Simulation summary

When Fe2Co2PtNi (space group P4mm) (+3.6% biaxial strain in the (001) plane, other dimensions held) is calculated with DFT-PBE, the largest single-site spin moment (m_max) is 2.884 μ_B and the mean in-plane stress (negative in compression) is 12.46 GPa.
When Mn3CuV2O9 (space group P3c1) is calculated with DFT-r2SCAN, the largest single-site spin moment (m_max) is 4.410 μ_B.
When an atomically thin sheet of MnAlP2S6 is calculated with DFT-PBEsol, the largest single-site spin moment (m_max) is 3.784 μ_B.
When Li2Mn3GaO6 (space group C2) is calculated with PBE+U, the largest single-site spin moment (m_max) is 4.580 μ_B.
In the lab, MnTiO3 (R3c) at ambient pressure shows an ordered moment of 3.9 μB (for Mn, at 2 K, by neutron diffraction). When MnTiO3 (space group R3c) (at 2 GPa) is calculated with PBE+U, the largest single-site spin moment (m_max) is 4.088 μ_B.
When ScBi2FeO6 (space group R3) (-0.75% axial strain in the [0001] direction) is calculated with DFT-PBEsol (remark: not the ground state), the largest single-site spin moment (m_max) is 3.682 μ_B, the total energy per atom referenced to zero strain is 0.251 meV atom⁻¹ and the σ (uniaxial, tension positive) is -0.883 GPa.
Experimentally, unstrained NiPS3 (monoclinic layered honeycomb, C2/m) has an ordered moment of 1.05 μB (for Ni, quoted from earlier experiment). We ran SCAN on NiPS3 (space group C2/m) (under biaxial strain of -0.5% in the (001) plane) and found that its largest single-site spin moment (m_max) is 1.369 μ_B.
When Co (P63/mmc) is measured, the ordered moment is 1.72 μB (for Co, 0 K, neutron diffraction). When Co (space group Fd-3m) is calculated with DFT (LDA), the largest single-site spin moment (m_max) is 1.648 μ_B and the energy relative to hcp is 256.4 meV atom⁻¹.
When AuCrS2 (space group R-3m) is calculated with DFT-PBEsol (remark: not the ground state), the largest single-site spin moment (m_max) is 2.644 μ_B.
We ran PBE+U on RbSi3VO9 (space group P-6c2) and found that its largest single-site spin moment (m_max) is 0.000 μ_B.
We ran PBE+U on CsNiSnF7 (space group Cmcm) and found that its largest single-site spin moment (m_max) is 1.850 μ_B.
When MoMn3O8 (space group P2/m) (under biaxial strain of +1% in the (001) plane) is calculated with DFT-PBE, the largest single-site spin moment (m_max) is 2.373 μ_B, the total energy per atom referenced to zero strain is 1.464 meV atom⁻¹ and the mean in-plane stress (negative in compression) is 2.613 GPa.
We ran PBE+U on EuTiGe3O9 (space group P-6c2) and found that its largest single-site spin moment (m_max) is 6.740 μ_B.
When Li2MnCl4 (space group Fmmm) is calculated with DFT-PBE, the largest single-site spin moment (m_max) is 4.382 μ_B.
When Hg2Mn3O8 (space group C2/m) is calculated with PBE0, the largest single-site spin moment (m_max) is 3.007 μ_B.
We ran DFT-r2SCAN on CdV2N2O10 (space group Fdd2) and found that its largest single-site spin moment (m_max) is 1.070 μ_B.
When Li2Ni3F8 (space group R-3m) is calculated with DFT (LDA), the largest single-site spin moment (m_max) is 1.656 μ_B.
We ran DFT (LDA) on La3GdO6 (space group P3m1) and found that its largest single-site spin moment (m_max) is 6.778 μ_B.
We ran DFT-PBEsol on an atomically thin sheet of CdNi2Cl6 and found that its largest single-site spin moment (m_max) is 1.453 μ_B.
Measurements on Co3Sn2S2 (R-3m) find an ordered moment of 0.28 μB (for Co, roughly, at 8 K, by neutron diffraction, on co-aligned single crystals). We ran DFT-HSE06 on Co3Sn2S2 (space group R-3m) (under biaxial strain of +0.5% in the (0001) plane) and found that its largest single-site spin moment (m_max) is 0.526 μ_B.
When Cr5Te8 (space group P-3m1) is calculated with DFT-HSE06, the largest single-site spin moment (m_max) is 3.555 μ_B.
We ran revPBE on Cd4MnSe5 (space group R3m) (under an applied pressure of 4 GPa) and found that its largest single-site spin moment (m_max) is 4.114 μ_B.
When La8MnGa3 (space group P63mc) is calculated with DFT-PBE, the largest single-site spin moment (m_max) is 0.000 μ_B.
We ran DFT-r2SCAN on LiMnF3 (space group R-3) (under biaxial strain of -0.5% in the (11-20) plane) and found that its largest single-site spin moment (m_max) is 4.595 μ_B, its total energy per atom referenced to zero strain is 0.294 meV atom⁻¹ and its mean in-plane stress (negative in compression) is -0.560 GPa.